{"formula": "platinum (Pt)", "xc": "rSCAN", "volume [Å³ per atom]": 15.3, "measured": "volume 15.09 Å³/atom (diffraction)"}
{"formula": "Fe2PtPd", "sg": "Cmmm", "case": "constrained to the Fe2PtNi lattice", "xc": "WC", "net moment [μB per atom]": 1.56}
{"formula": "KMnAl10O17", "sg": "R3m", "xc": "PBE+U", "volume [Å³ per atom]": 11.2}
{"formula": "Al2PAs", "sg": "P3m1", "case": "sheared by +1.2% between the [1-100] and [0001] axes", "xc": "PBEsol", "remark": "doubtful", "mean electron mass [electron masses]": 0.32}